Within HSE06, NbF5 (C2/m, no. 12) (remark: it relaxed far from the starting structure) is found to have a formation energy of -3.23 eV/atom. Measurements on NbF5 (C2/m) find a formation enthalpy of -1814 kJ/mol (at 298 K, by fluorine combustion calorimetry).
Within B3LYP, Gd3Ga5O12 garnet is found to have a formation energy of -2.73 eV/atom.
LaOBr (P4/nmm) was studied in MS2, where its formation energy equals -3.11 eV/atom.
chalcopyrite CdSnAs2 (I-42d) was studied in PBEsol, where its formation energy equals -0.09 eV/atom. As measured, it has a formation enthalpy of -60.7 kJ/mol.
L12 Cu3Au was studied in PBEsol, where its formation energy equals -0.04 eV/atom. Experimentally, Cu3Au (Pm-3m) has a formation enthalpy of -26.8 kJ/mol (L12).
Within revPBE+D3, NdAlO3 (R-3c, no. 167) is found to have a formation energy of -3.26 eV/atom. In the lab, NdAlO3 (R-3c) shows a formation enthalpy of -1794.1 kJ/mol (perovskite, 298 K).
Within rev-vdW-DF2, C15 ZrFe2 (Fd-3m, no. 227) is found to have a formation energy of -0.31 eV/atom. Experimentally, it has a formation enthalpy of -75 kJ/mol.
spinel-type K2Hg(CN)4 was studied in optB88-vdW, where its formation energy equals -0.02 eV/atom. Experiment gives K2Hg(CN)4 (Fd-3m) a formation enthalpy of -32.2 kJ/mol.
Within vdW-DF-cx, B1 RbI is found to have a formation energy of -1.53 eV/atom. When it is measured, the formation enthalpy is -334 kJ/mol (cubic, 298 K).
Cs2CrO4 (Pnma, no. 62) was studied in revPBE+D3, where its formation energy equals -2.01 eV/atom. Experiment gives Cs2CrO4 (Pnma) a formation enthalpy of -1430 kJ/mol (298 K, thermochemical tables).
Within AM05, beta-MnB is found to have a formation energy of -0.57 eV/atom. Experimentally, MnB (Pnma) has a formation enthalpy of -75.3 kJ/mol (298 K).
phenakite-type Li2BeF4 was studied in MS2, where its formation energy equals -3.09 eV/atom. Experimentally, it has a formation enthalpy of -2273 kJ/mol (298 K, Kubaschewski's thermochemical tables).
BaMn2P2 (I4/mmm, no. 139) was studied in r2SCAN, where its formation energy equals -1.05 eV/atom.
nickelphosphide (Ni3P) was studied in r²SCAN0, where its formation energy equals -0.41 eV/atom. Experimentally, it has a formation enthalpy of -220 kJ/mol.
Pb2O3 (P21/c) was studied in HSE06, corrected for spin-orbit coupling, where its formation energy equals -0.77 eV/atom. In the lab, it shows a formation enthalpy of -491.7 kJ/mol, or -1.019 eV/atom (298 K).
Within r²SCAN+D3, marcasite RuP2 is found to have a formation energy of -0.72 eV/atom.
L12 Mn3Ir (Pm-3m, no. 221) was studied in r²SCAN+D4, where its formation energy equals -0.37 eV/atom.
K2FeGe3Se8 (P21, no. 4) was studied in LAK, where its formation energy equals -0.65 eV/atom.
crocoite (PbCrO4) was studied in r²SCAN0, where its formation energy equals -1.44 eV/atom. When it is measured, the formation enthalpy is -930.9 kJ/mol (298.15 K).
rock-salt CsF (Fm-3m) was studied in HSE06, where its formation energy equals -2.70 eV/atom. Experimentally, it has a formation enthalpy of -131.5 kcal/mol, or -2.851 eV/atom (298 K).
Gd(NO3)(OH)2 (P21, no. 4) was studied in r2SCAN, where its formation energy equals -1.60 eV/atom.
CuB2O4 (I-42d) was studied in BLYP, where its formation energy equals -1.96 eV/atom.
Within HSEsol, B11 ZrAg is found to have a formation energy of -0.14 eV/atom.
Within RPA, KBH4 (P42/nmc) (on the r2SCAN structure) is found to have a formation energy of -0.44 eV/atom. When KBH4 (Fm-3m) is measured, the formation enthalpy is -227.4 kJ/mol (298 K).